Computed values

Compound; Symmetry; Case; Theory; Remark; Bulk elastic modulus [GPa]; experiment
trigonal FeCoNi; P3m1; -; MACE-MPA-0 (machine-learned potential); -; 163; FeCoNi (alloy, Fm-3m): bulk modulus = 177 GPa (from single-crystal sound velocities)
tetragonal MgCdZn₂O₄; P4̄m2; SL with (m, n) = (1, 1); LDA; -; 142; -
tetragonal Zn₄S₂TeSe; I4̄2m; -; PET-OMAD-S (machine-learned potential); -; 64; -
rhombohedral CuTaO₃; R3̄c; -; MACE-MPA-0 (machine-learned potential); -; 206; -
tetragonal NaLiTe; P4/nmm; -; MACE-MPA-0+D3(BJ) (machine-learned potential); -; 26; -
orthorhombic HfFeNi; Imma; SL with (m, n) = (1, 1); MACE-MPA-0 (machine-learned potential); -; 164; -
Ba2Sr2TeSe3; P4/mmm; 1 + 1 superlattice; PET-OMat-S (machine-learned potential); -; 35; -
WS2; P63/mmc; -; optB88-vdW; -; 60; bulk modulus = 61 GPa
tetragonal Hf₂PdZn; P4/mmm; -; MACE-MPA-0 (machine-learned potential); -; 117; -
rhombohedral Al₂AsP; R3m; -; SevenNet-l3i5 (machine-learned potential); -; 77; -
rhombohedral CaPbCl₄; R3̄m; SL with (m, n) = (1, 1); SevenNet-l3i5 (machine-learned potential); -; 39; -
tetragonal Pb₂Sn₂TeSSe₂; P4/mmm; SL with (m, n) = (1, 1); PET-OMat-S (machine-learned potential); -; 46; -
monoclinic platinum diarsenide; C2/c; -; PBEsol; -; 104; PtAs2 (cubic pyrite, Pa-3): bulk modulus = 224 GPa (powder, synchrotron X-ray diffraction in diamond anvil cell)
tetragonal Mg₃Zn₃S₂Se₄; P4̄m2; SL with (m, n) = (1, 1); PET-OMat-S (machine-learned potential); -; 53; -
tetragonal Fe₂Ni₂Co; P4/m; SL with (m, n) = (1, 1); SevenNet-l3i5 (machine-learned potential); -; 196; -
CsLuSeS; P21/m; 2 + 2 superlattice; SevenNet-l3i5 (machine-learned potential); -; 38; -
zinc-blende SiGe; -; SL with (m, n) = (1, 1); PBEsol; -; 81; -
CoNiCu2Al4; P4/mmm; 1 + 1 superlattice; PET-OMat-S (machine-learned potential); -; 138; -
tetragonal Mg₂TeSe; P4/mmm; SL with (m, n) = (1, 1); PBE; -; 53; -
orthorhombic ZnCdTi₂C₂Se₂; Pmm2; SL with (m, n) = (1, 1); PET-MAD-S 1.6 (machine-learned potential); -; 88; -
W6ReMo; P2/m; 1 + 1 superlattice; PET-OMAD-S (machine-learned potential); -; 300; -
α-beryllium bromide; -; -; SevenNet-0+D3(BJ) (machine-learned potential); -; 17; -
WSeS; P-3m1; 4 + 4 superlattice; PET-OMat-S+D3(BJ) (machine-learned potential); -; 59; -
tetragonal Ba₂TiRuO₆; P4/mmm; -; SevenNet-0 (machine-learned potential); -; 150; -
tetragonal Ba₂SnGeO₆; P4/mmm; SL with (m, n) = (1, 1); rigid-ion Morse (force field); -; 167; -
Ca2SrMgSi2; Pmc21; 1 + 1 superlattice; PET-OMat-S+D3(BJ) (machine-learned potential); -; 39; -
tetragonal Ga₂AsP; P4̄m2; SL with (m, n) = (2, 2); PBE; -; 68; -
tetragonal AgPb; P4/mmm; SL with (m, n) = (1, 1); PET-OMat-S (machine-learned potential); doubtful; 47; -
WZ aluminum arsenide; -; -; PBEsol; -; 72; AlAs (zincblende, F-43m): bulk modulus = 74.4 GPa
rhombohedral AlInGa₂SbAs₃; R3m; SL with (m, n) = (1, 1); SevenNet-0+D3(BJ) (machine-learned potential); -; 54; -
monoclinic Cd₄Zn₂Se₃S₃; Pm; SL with (m, n) = (1, 1); Stillinger-Weber (force field); -; 65; -
TiVMo; Imma; -; PET-OMAD-S (machine-learned potential); -; 164; -